AgLaSi (I4_1md, no. 109) by HSE06 => calculated band-gap energy 0.0 eV
TbNaO2 (I4_1/amd, no. 141), +1% biaxial (001) strain at constant perpendicular cell length by HSE06 => calculated band-gap energy 4.6 eV
TiSSe (Pnma, no. 62) by HSE06 => calculated band-gap energy 0.5 eV
HgCd2Be2S5 (R3m, no. 160) by Hartree-Fock => calculated band-gap energy 7.9 eV
Zn3Hg2STe4 (R3m, no. 160), using the Cd2Zn3STe4 cell parameters by HSE06 => calculated band-gap energy 0.5 eV
Sr2SbBr (R-3m, no. 166) by r2SCAN => calculated band-gap energy 1.4 eV
BiNiHf (F-43m, no. 216), biaxially strained by +1.5% in the (110) plane by HSE06 => calculated band-gap energy 0.0 eV
Cd5Mg2S7 (R3m, no. 160) by r2SCAN+rVV10+SOC => calculated band-gap energy 1.9 eV
W2InYO8 (P-3m1, no. 164) by HSE06 => calculated band-gap energy 5.3 eV
Zn5CdCuSe7 (R3m, no. 160) by PBEsol => calculated band-gap energy 0.0 eV
MgHg3Te4 (P-43m) by HSE06 => calculated band-gap energy 0.7 eV
BiYNa2Se4 (P2/m, no. 10) by LDA => calculated band-gap energy 1.5 eV
CuNb (Pmmn, no. 59) by WC => calculated band-gap energy 0.0 eV
In3AlP4 (I-42m) by HSE06 => calculated band-gap energy 2.0 eV [measured: In3AlP4 (alloy, P63mc): band gap = 2.05 eV (nanostructure, 300 K, cathodoluminescence)]
AlPtSi (P4/nmm, no. 129), using the PtGaSi cell parameters by HSE06 => calculated band-gap energy 0.0 eV
LaCO3F (P-62m) by r2SCANh (remark: doubtful: the step to a band edge, which was taken from another method's bands, may not hold here) => calculated band-gap energy 6.4 eV
Nb6RhAu (Pm-3) by HSE12 => calculated band-gap energy 0.0 eV
Sb2Se2Te (R-3m, no. 166), sheared by +4.5% between the [11-20] and [0001] axes by r2SCAN+rVV10 => calculated band-gap energy 0.5 eV
Cu3S (Cmcm) by HSE06 (remark: doubtful: it relaxed to a cell whose proportions differ from the given one's by over 8%) => calculated band-gap energy 0.0 eV
Ga2FeSi (P6_3/mmc, no. 194), -3.6% biaxial (0001) strain at constant perpendicular cell length by HISS => calculated band-gap energy 0.0 eV
PbTi5 (P2/m, no. 10) by HISS => calculated band-gap energy 0.0 eV
Ni2Rh3TiHf2B (Amm2, no. 38) by HSE06 => calculated band-gap energy 0.0 eV
Ga3NPSb (P3m1, no. 156), under 2 GPa by PBEsol => calculated band-gap energy 0.0 eV
CdGaAsSe (R3m), on the lattice of CdInAsSe by HSE06 => calculated band-gap energy 0.3 eV
MgZr2In (Cmmm) by HISS => calculated band-gap energy 0.0 eV
NiK2Sr2O2S2 (I4/mmm, no. 139) by PBEsol+DMFT => calculated band-gap energy 1.3 eV
PdLiP (F-43m, no. 216), using the CuPdP cell parameters by PBEsol => calculated band-gap energy 0.0 eV
LaKO2 (P6_3/mmc, no. 194) by HSE06 => calculated band-gap energy 5.2 eV
ZnNb2C (P6_3/mmc, no. 194), biaxially strained by +2% in the (10-10) plane by WC => calculated band-gap energy 0.0 eV
Mg2CdZnO4 (I-42m), +2.4% biaxial strain in the (001) plane, other dimensions held by PBE0-1/3 => calculated band-gap energy 4.3 eV
RuMn2C6As6 (P-31m, no. 162) by PBEsol => calculated band-gap energy 0.0 eV
ZrNb2C2 (R-3m), on the lattice of TaNb2C2 by LDA => calculated band-gap energy 0.0 eV